Simulation summary

## TiNbCSi (R3m)
PET-OMAD-S (machine-learned potential) results
volume: 13.3 Å³ per atom

## Ba3Al2Si2 (Immm), -1% biaxial strain in the (001) plane
PBEsol results
volume: 30.0 Å³ per atom
experiment: unstrained Ba3Al2Si2 (Immm): volume 29.86 Å³/atom (diffraction)

## ordered In0.5Ga0.5N (Cm), +1.5% [010] uniaxial strain
GFN1-xTB (tight binding) results
volume: 15.0 Å³ per atom

## Li3SeS2 (P4/mmm)
PBE results
volume: 15.9 Å³ per atom

## ordered Ga0.75Al0.25Sb (Pmm2)
PBEsol results
volume: 28.8 Å³ per atom

## ordered Mg0.5Zn0.5O (P3m1)
PBEsol results
volume: 11.9 Å³ per atom

## NiCoSi4 (C2/m)
PET-OMat-S (machine-learned potential) results
volume: 12.9 Å³ per atom

## MnCaO2 (C2/m), biaxially strained by -2.4% in the (001) plane
rigid-ion Morse (force field) results
volume: 12.0 Å³ per atom

## Sn3Sr2BaO6 (C2), biaxially strained by -2.4% in the (001) plane
LDA results
volume: 16.2 Å³ per atom

## Al4InScN6 (Cm), biaxially strained by +1.5% in the (010) plane
PET-MAD-S 1.6 (machine-learned potential) results
volume: 12.0 Å³ per atom

## ordered Sn0.2Ge0.8Te (Cm), biaxially strained by +2.4% in the (001) plane
PBE results
volume: 29.5 Å³ per atom

## Ni3Ti5Li4O16 (Cm)
PBE+U results
volume: 10.3 Å³ per atom